Computed values

| Formula | Symmetry | Case | Theory | Calculated minimum direct band gap [eV] | experiment |
|---|---|---|---|---|---|
| F2 I1 Na1 | R-3m, #166 | - | HSE06@PBE | 4.138 | - |
| Ba2CaWO6 (barium calcium tungstate) | I4/m, #87 | (110) in-plane biaxial strain of +2.4% | HSE06@PBE | 4.720 | unstrained Ba2CaWO6 (I4/m): optical gap = 3.6 eV (at room temperature, from the onset of optical absorption) |